Simulation summary

crystal	space group	system	method	remark	result	measured
triclinic LiCdInTe₂Se	P1, #1	P1 ordering, 56% unlike pairs	LAK	doubtful: it includes the strain energy of another functional's geometry	energy relative to the Cm ordering 12.70 meV per atom	-
Na4CsH5	R-3m	-	PET-MAD-S 1.6 (machine-learned potential)	-	second-order elastic constant C44 17.37 GPa; Poisson's ratio (Voigt–Reuss–Hill average) 0.147; longitudinal wave velocity of the polycrystalline aggregate 4.116 km s⁻¹; v_t (polycrystal) 2.648 km s⁻¹; elastic-constant Debye temperature T_D 336.6 K	-
tetragonal K₃Tl₂AuO₂Te	P4̄m2, #115	-	HISS	-	CBM effective mass 0.51 m0	-
tetragonal YCuSi	P4/nmm, #129	under an applied pressure of 3 GPa	PET-OMat-S (machine-learned potential)	-	average volume per atom 17.8 Å^3/atom	YCuSi (P63/mmc) at ambient pressure: volume 18.49 Å³/atom (diffraction)
rhombohedral Zn₂Fe₃Ge	R3̄m, #166	120° spin structure	PBEsol	-	magnetic moment 0.00 μB per atom	-
triclinic C₁₀H₆S₂	P1̄, #2	under an applied pressure of 1.5 GPa	r²SCAN+D3(BJ)	-	computed band gap 2.38 eV	-
tetragonal ZrInAl₂	P4/mmm, #123	-	r2SCAN	-	bulk modulus B 100 GPa	-
monoclinic Co₃RuNi₄Si₄	Pm, #6	-	r²SCAN+rVV10	-	spin polarization near the Fermi level -31.24 %; largest on-site spin moment 1.303 μB	-
orthorhombic Hf₂WRu₃Si₃	Amm2, #38	-	PET-OMat-S (machine-learned potential)	-	average volume per atom 15.2 Å^3/atom	-
Al2Ga3N3As2	C2	-1.5% biaxial strain in the (001) plane	SevenNet-0 (machine-learned potential)	-	average volume per atom 15.4 Å^3/atom	-
Nb7Ru	I4/mmm	-	GFN1-xTB (tight binding)	-	bulk modulus B 118 GPa	-
orthorhombic NbIrCo₂	Amm2, #38	-	PBEsol	-	DOS near E_F (about ±0.2 eV) 0.813 states/eV per atom	-
monoclinic CaSnCl₄	C2/m, #12	-	r²SCAN+rVV10	-	computed band gap 3.20 eV	-
tetragonal BaCdO₂	P4/nmm, #129	-	mTASK	-	median optical transition energy 9.274 eV	-
tetragonal NbMnGa	I4mm, #107	-	RPA@PBEsol	doubtful: it includes the strain energy of another functional's geometry	ΔH_f -0.15 eV per atom	-
monoclinic BaGeAs₂O₈	C2/m, #12	under biaxial strain of +1.6% in the (001) plane	PBEsol	-	energy at which optical absorption first reaches 10 per micrometre 4.222 eV; 589 nm reflectivity 10.83 %; n at 589 nm 1.981; optical extinction coefficient at a wavelength of 589 nm 0.000; n at 193 nm 1.990; optical extinction coefficient at a wavelength of 193 nm 0.586	-
tetragonal SnGe₂SiSe₈	P4̄, #81	under biaxial strain of -0.5% in the (100) plane	mTASK	-	computed band gap 2.88 eV	-
Cs2NaInCl6	Fm-3m	-	HSE06	-	average volume per atom 30.3 Å^3/atom	-
rhombohedral CdFe₃O₄	R3̄m, #166	-	LDA+U	-	largest on-site spin moment 3.236 μB	-
monoclinic FeCoPdNi	P2/m, #10	under biaxial strain of +1% in the (001) plane	EAM (force field)	-	elastic strain energy 2.189 meV per atom; ⟨σ_∥⟩ (tension positive) 2.775 GPa	-
orthorhombic perovskite BaTiO₃	-	-	PBEsol	-	average volume per atom 12.7 Å^3/atom	volume 12.85 Å³/atom (diffraction)
trigonal PdRu	P3̄m1, #164	-	HSE06	-	DOS near E_F (about ±0.2 eV) 0.939 states/eV per atom	-
monoclinic Na₂CO₃	P2₁/m, #11	-	r2SCAN	doubtful	hole effective mass (harmonic mean over directions) 5.060 m0	-
triclinic C₂₂H₁₂O₂	P1, #1	-	HSE06+D3(BJ)	-	CBM effective mass 1.48 m0	-